Compound & Symmetry & Case & Method & Remark & Result & experiment \\
\hline
BaAuCuZn & R3m & - & WC & - & theoretical bandgap 0.00 eV & - \\
tetragonal ordered GaAs0.8Sb0.2 & I-4m2 & - & PBEsol & without LO-TO splitting & highest-frequency Γ mode without LO–TO splitting 266 cm⁻¹ & - \\
trigonal ZrNb2ReS8 & P3m1 & -1.6% isotropic strain within the (0001) plane & HISS & - & highest spin moment of any atom 0.651 Bohr magnetons & - \\
wurtzite CdSe & - & -1% axial strain in the [1-100] direction & HSE06 & - & theoretical bandgap 1.53 eV & unstrained CdSe (α, P63mc): band gap = 1.74 eV (298 K) \\
chalcopyrite CdSnP2 & - & +4.5% shear deformation between [001] and [100] & HSE06 & - & theoretical bandgap 1.02 eV & unstrained CdSnP2 (chalcopyrite, I-42d): band gap = 1.17 eV (direct, lowest interband transition A) \\
hexagonal TaC & P-62m & - & PBEsol & without LO-TO splitting & highest-frequency Γ mode without LO–TO splitting 819 cm⁻¹ & - \\
GeSi3 & P2/m & - & GFN1-xTB (tight binding) & without LO-TO splitting & highest-frequency Γ mode without LO–TO splitting 444 cm⁻¹ & Si0.75Ge0.25 (diamond-type random alloy, Fd-3m): highest zone-centre phonon = 502 cm⁻¹ (film, 300 K, Raman scattering) \\
CdY4Se7 & Cm & - & r2SCAN & - & V/N 25.7 Å³ per atom & - \\
orthorhombic Hf6Nb2WIn3 & Cmmm & - & r2SCAN & - & bulk modulus K 123 GPa & - \\
tetragonal VAg & P4/nmm & at p = 16 GPa & PBEsol & - & V/N 13.8 Å³ per atom & - \\
cubic Ca3AlO & Pm-3m & - & SOGGA & - & bulk modulus K 55 GPa & - \\
rhombohedral BaCa8P6 & R-3 & - & MACE-MPA-0 (machine-learned potential) & - & V/N 28.0 Å³ per atom & - \\
c-BN & - & +2.4% axial strain in the [001] direction & r2SCAN & - & theoretical E_g^dir 9.341 eV & BN (hexagonal (h-BN), P63/mmc): smallest direct gap = 6.45 eV (film, doped, 300 K, photocurrent excitation spectroscopy) \\
Rb2SF4Br2 & I4/mmm & on the lattice of Rb2SeF4Br2 & PBEsol & - & lowest optical-branch frequency at the BZ center (negative for an imaginary mode) 36.23 cm⁻¹; one-third of the trace of the high-frequency dielectric tensor 3.397; orientationally averaged refractive index in the long-wavelength limit 1.843 & - \\
triclinic MgBe3P2N6 & P1 & - & PBEsol & - & bulk modulus K 205 GPa & - \\
tetragonal InScB2Sb4 & I-42m & - & rVV10 & - & electronic density of states near the Fermi level (within about 0.2 eV) 0.155 states/eV per atom & - \\
tetragonal Ca2NbO4 & I4/mmm & - & SCAN+rVV10 & - & ΔE_f -3.10 eV per atom & - \\
rhombohedral PdPtH6 & R-3 & - & PBEsol+DMFT & - & long-time d-shell moment in the paramagnet (maximum over sites) 0.011 Bohr magnetons; largest instantaneous d-shell magnetic moment 0.773 Bohr magnetons; quasiparticle mass enhancement 1/Z 1.016 & - \\
Sn3Ge2Si7 & Cm & - & HSE06 & - & V/N 23.7 Å³ per atom & - \\
tetragonal In2AlNAs2 & I-4m2 & - & HISS & - & electron band mass 0.08 m_e & - \\
tetragonal La5YAu4Ag2 & I4mm & - & MACE-MPA-0 (machine-learned potential) & - & lowest optical-branch frequency at the BZ center (negative for an imaginary mode) 15.72 cm⁻¹ & - \\
rhombohedral AgInAu2Sn2 & R3m & - & PBEsol & - & in-plane ρλ product 13.50 10⁻¹⁶ Ω m²; ρλ along the c-axis 14.72 10⁻¹⁶ Ω m²; ν (Hill average) 0.423; speed of sound (longitudinal, polycrystalline) 3.095 km/s; transverse elastic wave velocity in the polycrystal 1.127 km/s; θ_D^el 134.4 K & - \\
orthorhombic CaZnVO4 & Imma & - & SOGGA & - & electronic density of states near the Fermi level (within about 0.4 eV) 0.333 states/eV per atom; DOS spin polarization near E_F 75.26 %; highest spin moment of any atom 0.882 Bohr magnetons & - \\
tetragonal Zr4NiCu3 & P4/mmm & - & r²SCAN+rVV10 & - & electronic density of states near the Fermi level (within about 0.2 eV) 1.199 states/eV per atom & - \\